{"compound": "Ga2Al3N5", "space_group": "R3m", "method": "mTASK", "theoretical widest band gap in the vicinity of the Fermi level [eV]": 4.077, "theoretical electronic gap between occupied and empty levels [eV]": 4.077, "lab value": "Ga2Al3N5 (alloy, P63mc): band gap 5.0 eV (film, 10 K, band-edge photoluminescence peak)"}
{"compound": "Hf1 Rh1 Ru1 Zr1", "space_group": "F-43m", "method": "r2SCAN", "remark": "doubtful", "⟨vF⟩ [10⁵ m/s]": 4.077}